Computed values

At the SevenNet-0 (machine-learned potential) level, GaPO4 (space group I-4) shows a volume of 15.7 Å³ per atom. In experiments on GaPO4 (P3121), the volume is 12.74 Å³/atom (293 K, diffraction).

At the rev-vdW-DF2 level, Ag2HfWS6 (space group R3) (remark: doubtful: it includes the strain energy of another functional's geometry) shows a formation energy of -0.69 eV per atom.

At the DFT-PBEsol level, GeSn2 (space group P-3m1) (at 4.5 GPa) shows a density of states within about 0.2 eV of the Fermi level of 0.088 states/eV per atom.

According to DFT-PBEsol, GeHf2O8Sn (space group Immm) (ε_biax = +0.5% in the (100) plane) has a volume of 11.7 Å³ per atom.

At the DFT-PBEsol level, AlGaP2 (space group P-4m2) shows a volume of 20.3 Å³ per atom.

According to DFT-PBE, orthorhombic tridymite (SiO2) (space group C2221) (+1.5% uniaxial strain along [010]) has a computed smallest direct gap of 6.163 eV. In the lab, unstrained SiO2 (P42/mnm) shows an optical gap of 8.75 eV (single crystal, 290 K, optical absorption threshold).

At the PET-OMAD-S (machine-learned potential) level, Mo2Ta2W (space group Fmmm) (ε_[001] = +0.8%, uniaxial) shows a volume of 16.3 Å³ per atom.

According to DFT-HSE06, Al2LaO6Sc (space group I-42m) has a computed band gap of 4.70 eV.

At the DFT-PBEsol level, BaCuO3Pb (space group Imm2) (under 2.5 GPa) shows a lattice constant a of 3.579 Å, a lattice constant b of 4.022 Å, a lattice constant c of 12.96 Å, a density of 8.117 g/cm³ and a mean distance to the nearest neighbour of 2.131 Å.

According to PET-OMat-S+D3(BJ) (machine-learned potential), vanadium(V) oxyfluoride (VOF3) (space group P21/c) (ε_biax = -0.75% in the (010) plane) has a volume of 13.7 Å³ per atom. In experiments on unstrained VOF3 (P21/c), the volume is 13.02 Å³/atom (183 K, diffraction).

At the DFT-PBEsol level, Cr2NbMoN4 (space group P3m1) (+1.5% biaxial strain in the (0001) plane) shows a volume of 9.3 Å³ per atom.

At the PBE+D3(BJ) level, SSe7W4 (space group Cm) (ε_[100] = -1.5%, uniaxial) shows a computed smallest direct gap of 1.204 eV.

According to DFT-r2SCAN, gamma′-Ni3Al (space group Pm-3m) (remark: doubtful: it includes the strain energy of another functional's geometry) has a formation energy of -0.42 eV per atom. As measured, it has a formation enthalpy of -150.8 kJ/mol (298 K).

At the DFT-PBE level, AlNbC2 (space group P63mc) (on the lattice of GaNbC2) shows a computed smallest direct gap of 0.582 eV.

At the DFT-PBE level, Pb2SSe (space group R-3m) shows a formation energy of -0.56 eV per atom.

At the DFT-PBE level, MgHfFe2Pt2 (space group Imm2) (+1% biaxial strain in the (001) plane) shows a density of states within about 0.2 eV of the Fermi level of 0.725 states/eV per atom, a spin polarisation near the Fermi level of -29.96 %, a largest spin moment on one atom of 2.453 μB, an energy relative to the unstrained cell of 2.274 meV/atom and a mean in-plane stress, positive in tension of 2.373 GPa.

According to PBE+D3(BJ), HfS4Sn (space group P-3m1) has a static dielectric constant of 22.3.

At the DFT-PBE level, Co2Fe2N (space group P4/mmm) (under 5 GPa) shows a lattice constant a of 3.748 Å, a lattice constant c of 3.668 Å, a density of 7.851 g/cm³, a mean distance to the nearest neighbour of 2.008 Å, a shortest distance from N to its first shell of neighbours of 1.834 Å and a longest distance from N to its first shell of neighbours of 1.874 Å.

According to DFT (LDA), CdCrTe2 (space group R3m) has a density of states within about 0.2 eV of the Fermi level of 0.479 states/eV per atom, a mean Fermi velocity of 3.709 10⁵ m/s, a spin polarisation near the Fermi level of 100 % and a largest spin moment on one atom of 3.741 μB.

At the DFT-PBE level, Ge3Si3Sn4 (space group Imm2) (ε_[001] = -0.75%, uniaxial) shows a lattice constant a of 4.253 Å, a lattice constant b of 4.278 Å, a lattice constant c of 30.09 Å, a density of 4.713 g/cm³, a mean distance to the nearest neighbour of 2.565 Å and a shortest distance from Si to its first shell of neighbours of 2.496 Å.

According to AM05+U, K2SrH2Br2 (space group P4/mmm) (on the lattice of K2CaH2Br2) has a mean electron effective mass of 0.73 electron masses.

According to DFT-PBEsol, sodium germanate (Na2GeO3) (space group Cmc21) (ε_biax = +2.25% in the (001) plane) has a mean electron effective mass of 0.42 electron masses.

According to PBEsol+D3, C2CaK2O6 (space group R-3m) (ε_[1-100] = +1.5%, uniaxial) has a mean electron effective mass of 1.24 electron masses.

According to PET-OMat-S (machine-learned potential), an isolated sheet of HfS4Ti (+2% in-plane biaxial strain) has an energy relative to the unstrained cell of 8.164 meV/atom and a mean in-plane stress, positive in tension of 1.724 N/m.